At the r²SCAN level, BaPtAl (space group P2$_1$3, no. 198) shows a K$_0$ of 58 GPa.
At the r2SCAN+rVV10 level, RbCuSe (space group Cmcm, no. 63) shows a K$_0$ of 19 GPa.
At the r2SCAN+U level, Cr3B7O13Br (space group F-43c) shows a K$_0$ of 169 GPa.
According to r²SCAN, FePtGa (space group P6$_3$/mmc, no. 194) has a K$_0$ of 175 GPa.
According to r²SCAN, pyrochlore Lu$_2$V$_2$O$_7$ (space group Fd$\bar{3}$m, no. 227) has a K$_0$ of 219 GPa.
According to r2SCAN+rVV10, AuIn$_{11}$Si$_{12}$Se$_{36}$ (space group C2, no. 5) has a K$_0$ of 32 GPa.
According to r²SCAN, La$_3$Y$_2$Hf$_5$N$_{10}$ (space group C2/m, no. 12) has a K$_0$ of 203 GPa.
According to r²SCAN, Zr$_2$O$_3$(TeO$_3$) (space group P2$_1$, no. 4) has a K$_0$ of 81 GPa.
According to r2SCAN+U, MnTi2O6 (space group Pbcn) has a K$_0$ of 230 GPa.
According to r²SCAN, CaLa4CeNb6O24 (space group P-1) has a K$_0$ of 96 GPa.
At the r²SCAN level, Zn5Al3CrTa3N12 (space group Pc) shows a K$_0$ of 170 GPa.
At the r²SCAN level, Pd6Pb2B (space group Fm-3m) shows a K$_0$ of 136 GPa.
According to r²SCAN, LiAl$_3$ON$_3$H (space group C2/m, no. 12) has a K$_0$ of 67 GPa.
At the r²SCAN level, NaCa$_3$CoO$_6$ (space group C2/c, no. 15) shows a K$_0$ of 98 GPa.
At the r²SCAN level, In4Al2O9 (space group Cmcm) shows a K$_0$ of 192 GPa.
At the r²SCAN level, ZrVZn$_4$ (space group F$\bar{4}$3m, no. 216) shows a K$_0$ of 116 GPa.
According to r²SCAN, Ti$_6$Ni$_{17}$Ge$_4$Si$_3$ (space group I4/mmm, no. 139) has a K$_0$ of 199 GPa.
According to r2SCAN+rVV10, AgZn$_2$GaSe$_4$ (space group I$\bar{4}$2m, no. 121) has a K$_0$ of 65 GPa.
Measurements on CaO (rock salt, Fm-3m) find a bulk modulus of 117 GPa (298 K, adiabatic, pulse ultrasonics). At the r²SCAN level, CaO (calcia) (space group P6$_3$/mmc, no. 194) shows a K$_0$ of 113 GPa.
At the r²SCAN level, CsBaCaH3S (space group I4mm) shows a K$_0$ of 20 GPa.
According to r²SCAN, TaSi (space group Immm) has a K$_0$ of 191 GPa.
As measured, In2Se3 (beta' (monoclinic, layered), C2/m) has a bulk modulus of 41.7 GPa (powder, synchrotron XRD in diamond anvil cell). At the r2SCAN+rVV10 level, In2Se3 (space group Cmc21) shows a K$_0$ of 35 GPa.
According to r²SCAN, CaHf$_2$SiO$_7$ (space group Cmcm, no. 63) has a K$_0$ of 225 GPa.
At the r²SCAN level, CaZnMn$_2$N$_4$ (space group R3m, no. 160) shows a K$_0$ of 194 GPa.
According to GGA-PBEsol, PaVO$_5$ (space group Pbcm, no. 57) has a K$_0$ of 154 GPa.
At the r2SCAN+rVV10 level, Cs$_3$YF$_6$ (space group Ia$\bar{3}$, no. 206) shows a K$_0$ of 28 GPa.
At the r2SCAN+rVV10 level, SrIn2(P2S6)2 (space group P2) shows a K$_0$ of 24 GPa.
According to r²SCAN, KCo4Al2As2 (space group P4/mmm) has a K$_0$ of 54 GPa.
According to r2SCAN+rVV10, Al(NH$_3$)PO$_4$ (space group P3, no. 143) has a K$_0$ of 29 GPa.
According to r2SCAN+rVV10, TlPa$_2$O$_6$ (space group P$\bar{3}$m1, no. 164) has a K$_0$ of 138 GPa.
According to r²SCAN, ScWC$_2$ (space group P6$_3$/mmc, no. 194) has a K$_0$ of 268 GPa.
At the r²SCAN level, YCoSi (space group P4/nmm) shows a K$_0$ of 96 GPa.